cubic lithium oxide (space group Fm3̄m), +0.8% uniaxial strain parallel to [110] by DFT-LDA → volume per atom 7.6 Å³ per atom [lab value: unstrained Li2O (Fm-3m): volume 8.23 Å³/atom (diffraction)]
monoclinic Cu₂InScO₄ (space group P2/m) by r2SCAN meta-GGA → volume per atom 13.2 Å³ per atom
cubic Al₃InAs₄ (space group P4̄3m), P = 6 GPa by BLYP → volume per atom 23.8 Å³ per atom
trigonal SrGeSO₆ (space group P312) by DFT (PBEsol) → volume per atom 11.7 Å³ per atom
AgAl3 (space group P21/m) by r2SCAN meta-GGA → volume per atom 16.3 Å³ per atom
cubic Ta₃NbCo₄Ge₄ (space group P4̄3m) by HSE12 → volume per atom 14.9 Å³ per atom
trigonal Rh₂In₂Sn (space group P3̄m1) by HSE06 hybrid DFT → volume per atom 19.0 Å³ per atom
CaZnGa2Al (space group I-4m2), +1.5% biaxial strain in the (001) plane by PET-OMAD-S (machine-learned potential) → volume per atom 19.2 Å³ per atom
orthorhombic Zr₄IrCu (space group Cmmm) by DFT-LDA → volume per atom 18.2 Å³ per atom
monoclinic Ga₃AlNSb₂As (space group Pm) by SOGGA11 → volume per atom 21.7 Å³ per atom
monoclinic MgCd₃STe₃ (space group Pm) by PET-MAD-S 1.6+D3(BJ) (machine-learned potential) → volume per atom 31.5 Å³ per atom
orthorhombic La₂S₂BrI (space group Pmm2) by rVV10 (remark: doubtful: it relaxed to a cell whose proportions differ from the given one's by over 8%) → volume per atom 34.1 Å³ per atom
monoclinic Pt₄Au (space group C2/m) by EAM (force field) → volume per atom 15.5 Å³ per atom
monoclinic ZrTiTe₄Br₄ (space group C2) by BEEF-vdW → volume per atom 33.0 Å³ per atom
wurtzite SiGe (space group P6₃mc) by PBE0-1/3+SOC → volume per atom 21.2 Å³ per atom
monoclinic Zn₂Y₂Cu₂As₃P (space group Cm), -1% biaxial strain parallel to (001) by PET-OMAD-S (machine-learned potential) → volume per atom 18.3 Å³ per atom